DFT results

Fe4CoB2Si (Fmmm) / optPBE-vdW / average DOS within approximately ±0.4 eV of the Fermi level 1.026 states/eV per atom / electron spin polarization in an energy window around EF -45.13 % / largest local magnetic moment (spin contribution) 1.614 μB
triclinic barium gold nitride Ba8AuN2 (P-1), O_N, 1/6 substitution / PBEsol / average DOS within approximately ±0.4 eV of the Fermi level 0.971 states/eV per atom
tetragonal intermetallic MgTaPd6 (P4/mmm) / PBEsol / average DOS within approximately ±0.4 eV of the Fermi level 0.540 states/eV per atom
Zr5Te4 (I4/m), Sc substituting for Zr (12-fold site), 1 in 15 / HSE06 / average DOS within approximately ±0.4 eV of the Fermi level 0.571 states/eV per atom
cubic cesium sodium tungsten fluoride Cs2NaWF6 (Fm-3m) / r2SCAN+SOC (remark: doubtful: the average over energy may be far from the value at the Fermi level itself, and can even change the other way) / average DOS within approximately ±0.4 eV of the Fermi level 0.628 states/eV per atom
tetragonal intermetallic Fe4CoNi3 (I4/mmm) / r2SCAN / average DOS within approximately ±0.4 eV of the Fermi level 0.756 states/eV per atom / electron spin polarization in an energy window around EF -64.20 % / largest local magnetic moment (spin contribution) 2.981 μB
hexagonal intermetallic BaCuSn (P6_3/mmc), Va_Ba⁰, 24-atom simulation cell / HSE06 / average DOS within approximately ±0.4 eV of the Fermi level 0.657 states/eV per atom
orthorhombic intermetallic La2InBi5 (Cmmm), Pb_In, 1/4 substitution / r2SCAN / average DOS within approximately ±0.4 eV of the Fermi level 0.556 states/eV per atom
rhombohedral hafnium zirconium nitride Hf2ZrN2 (R3m), O_N (site 1 of 2), 1/14 substitution / PBEsol / average DOS within approximately ±0.4 eV of the Fermi level 0.584 states/eV per atom
monoclinic TiPt3Si3Ge (Pm), Ge_Si⁰ (next to 5 Pt, 2 Si and 1 Ti), 32-atom simulation cell / r2SCAN+SOC / average DOS within approximately ±0.4 eV of the Fermi level 0.459 states/eV per atom
H-phase Ti2AlN / HSE06 / average DOS within approximately ±0.4 eV of the Fermi level 0.330 states/eV per atom
SrRu2GeAs (I4mm) / r2SCAN+rVV10 / average DOS within approximately ±0.4 eV of the Fermi level 0.466 states/eV per atom
cubic intermetallic LaYMn2Al6 (Fm-3m) / WC / average DOS within approximately ±0.4 eV of the Fermi level 0.386 states/eV per atom / mixing enthalpy with respect to Pm-3m LaMnAl3 and Pm-3m YMnAl3 2.722 meV per atom
tetragonal intermetallic Ba4Sr8Mg3In (I4mm) / r2SCAN+SOC / average DOS within approximately ±0.4 eV of the Fermi level 1.052 states/eV per atom
trigonal potassium zirconium niobium oxide K3ZrNb2O9 (P-3m1), Ta_Nb, 1/6 substitution / HISS / average DOS within approximately ±0.4 eV of the Fermi level 0.326 states/eV per atom
Cr3Si-type Nb3Si / PBEsol / average DOS within approximately ±0.4 eV of the Fermi level 1.070 states/eV per atom
hexagonal niobium manganese arsenide NbMnAs (P-62m), Va_Mn⁰, 27-atom simulation cell / HISS (remark: not the ground state) / average DOS within approximately ±0.4 eV of the Fermi level 0.329 states/eV per atom / electron spin polarization in an energy window around EF 20.33 % / net magnetic moment of the simulation cell (spin only) 30.17 μB / largest local magnetic moment (spin contribution) 4.061 μB
orthorhombic intermetallic NbMo5PtAg (Pmm2) / r2SCAN+rVV10+SOC / average DOS within approximately ±0.4 eV of the Fermi level 0.952 states/eV per atom
trigonal intermetallic CaMg8Y3 (P3m1), Va_Y⁰ (next to 12 Mg and 4 Y), 36-atom simulation cell / HSE06 / average DOS within approximately ±0.4 eV of the Fermi level 0.708 states/eV per atom
trigonal hafnium zirconium tantalum sulfide HfZrTaS6 (P312) / HISS / average DOS within approximately ±0.4 eV of the Fermi level 0.330 states/eV per atom
tetragonal titanium indium nitride Ti6In2N (P4/mmm) / HSE06 / average DOS within approximately ±0.4 eV of the Fermi level 0.781 states/eV per atom
cubic cobalt gallium germanide Co2GaGe (Fm-3m), Ge_Co⁰, 32-atom simulation cell / BEEF-vdW / average DOS within approximately ±0.4 eV of the Fermi level 0.530 states/eV per atom / electron spin polarization in an energy window around EF -9.67 % / net magnetic moment of the simulation cell (spin only) 9.219 μB / largest local magnetic moment (spin contribution) 0.699 μB
Y3RuGa3Ge2 (P31m) / optB88-vdW / average DOS within approximately ±0.4 eV of the Fermi level 0.361 states/eV per atom
Heusler NbCo2Al / PBEsol / average DOS within approximately ±0.4 eV of the Fermi level 0.524 states/eV per atom / electron spin polarization in an energy window around EF 9.79 % / largest local magnetic moment (spin contribution) 1.009 μB [expt.: ordered moment = 0.67 μB (for Co)]